{"formula": "CdI2-type tin(IV) selenide", "xc": "MACE-MPA-0+D3(BJ) (machine-learned potential)", "mean atomic volume [Å^3/atom]": 26, "experimental value": "volume 25.73 Å³/atom (diffraction)"}